Sn2HfGeSi2N8 [Cm], uniaxially strained by +0.8% along [001] | GGA-PBEsol | a-axis length: 10.32 angstrom | b: 6.074 angstrom | lattice parameter c: 6.052 angstrom | theoretical density: 7.017 g/cm3 | mean nearest-neighbor separation: 1.905 angstrom | shortest Hf nearest-neighbour distance: 2.086 angstrom
WMo3S8 [Imm2], (010)-plane biaxial strain: +2% | PBE+D3(BJ) | a-axis length: 3.213 angstrom | b: 24.01 angstrom | lattice parameter c: 5.565 angstrom | theoretical density: 5.633 g/cm3 | mean nearest-neighbor separation: 2.414 angstrom | shortest S nearest-neighbour distance: 2.411 angstrom
SnGe4SeTe4 [Cm] | r²SCAN | a-axis length: 7.791 angstrom | b: 4.201 angstrom | lattice parameter c: 17.28 angstrom | theoretical density: 5.897 g/cm3 | mean nearest-neighbor separation: 2.770 angstrom | conventional-cell β: 96.14 deg
MnFe2Ni2 [P4/mmm], -1.5% uniaxial strain along [001] | GGA-PBE (remark: doubtful) | a-axis length: 2.516 angstrom | lattice parameter c: 17.71 angstrom | theoretical density: 8.413 g/cm3 | mean nearest-neighbor separation: 2.509 angstrom | shortest Ni nearest-neighbour distance: 2.507 angstrom | maximum distance from Ni to its first-shell neighbors: 2.516 angstrom
Ca2Mg2OF6 [Pmmn] | GGA-PBEsol | a-axis length: 7.019 angstrom | b: 7.441 angstrom | lattice parameter c: 5.197 angstrom | theoretical density: 3.166 g/cm3 | mean nearest-neighbor separation: 2.079 angstrom
matlockite (PbFCl) | r²SCAN | a-axis length: 4.107 angstrom | lattice parameter c: 7.251 angstrom | theoretical density: 7.106 g/cm3 | mean nearest-neighbor separation: 2.719 angstrom | shortest Pb nearest-neighbour distance: 2.535 angstrom | maximum distance from Pb to its first-shell neighbors: 2.535 angstrom [measured: a = 4.106, c = 7.23 Å (matlockite), density 7.05 g/cm³ (matlockite)]
Hf6Fe7Ga16 [I4/mmm] | GGA-PBE | a-axis length: 8.609 angstrom | lattice parameter c: 12.01 angstrom
SnTe, free-standing 2D crystal | GGA-PBEsol | a-axis length: 4.476 angstrom | mean nearest-neighbor separation: 2.885 angstrom | thickness d from the bottommost to the topmost atom: 3.135 angstrom | shortest Sn nearest-neighbour distance: 2.885 angstrom | maximum distance from Sn to its first-shell neighbors: 3.175 angstrom
Zr3Ti2NiSb3 [P63/mcm] | GGA-PBE | a-axis length: 8.480 angstrom | lattice parameter c: 5.655 angstrom
InGaZnO4 [R3m], (0001)-plane biaxial strain: -2.4% | GGA-PBEsol | a-axis length: 3.238 angstrom | lattice parameter c: 26.39 angstrom | theoretical density: 6.526 g/cm3 | mean nearest-neighbor separation: 1.971 angstrom | shortest Zn nearest-neighbour distance: 1.962 angstrom | maximum distance from Zn to its first-shell neighbors: 1.975 angstrom [measured: InGaZnO4 (amorphous): density 5.9 g/cm³ (film, X-ray reflectivity)]
D8m W5Si3, uniaxially strained by -1% along [001] | GGA-PBEsol | a-axis length: 9.622 angstrom | lattice parameter c: 4.889 angstrom | theoretical density: 14.73 g/cm3 | mean nearest-neighbor separation: 2.506 angstrom | shortest W nearest-neighbour distance: 2.445 angstrom | maximum distance from W to its first-shell neighbors: 3.219 angstrom [measured: unstrained W5Si3 (W5Si3-type, D8m, I4/mcm): density 14.56 g/cm³ (X-ray); unstrained W5Si3 (tetragonal, I4/mcm): a = 9.64 Å]
Sc2InN3 [Immm] | GGA-PBE | a-axis length: 3.250 angstrom | b: 4.583 angstrom | lattice parameter c: 9.675 angstrom | theoretical density: 5.687 g/cm3 | mean nearest-neighbor separation: 2.244 angstrom | shortest In nearest-neighbour distance: 2.291 angstrom
Tl3AsSe3 [R3m] | r²SCAN | a-axis length: 10.08 angstrom | lattice parameter c: 7.191 angstrom | theoretical density: 7.282 g/cm3 | mean nearest-neighbor separation: 2.733 angstrom | shortest Tl nearest-neighbour distance: 3.173 angstrom [measured: a = 9.87, c = 7.094 Å (diffraction), density 7.83 g/cm³]
CoAl [Cm], (010)-plane biaxial strain: -1% | GGA-PBEsol | a-axis length: 8.780 angstrom | b: 2.731 angstrom | lattice parameter c: 6.137 angstrom | theoretical density: 6.115 g/cm3 | mean nearest-neighbor separation: 2.414 angstrom | shortest Co nearest-neighbour distance: 2.392 angstrom [measured: unstrained CoAl (Pm-3m): density 6.07 g/cm³ (pycnometric)]
NaAlSi [P4/nmm], (110)-plane biaxial strain: -1% | GGA-PBE | a-axis length: 4.129 angstrom | lattice parameter c: 7.275 angstrom | theoretical density: 2.091 g/cm3 | mean nearest-neighbor separation: 2.745 angstrom | shortest Si nearest-neighbour distance: 2.570 angstrom | maximum distance from Si to its first-shell neighbors: 2.570 angstrom [measured: unstrained NaAlSi (P4/nmm): a = 4.119, c = 7.362 Å (polycrystal)]
TiNb7N8 [Cmmm] | r²SCAN | a-axis length: 6.214 angstrom | b: 17.64 angstrom | lattice parameter c: 3.092 angstrom | theoretical density: 7.939 g/cm3 | mean nearest-neighbor separation: 2.164 angstrom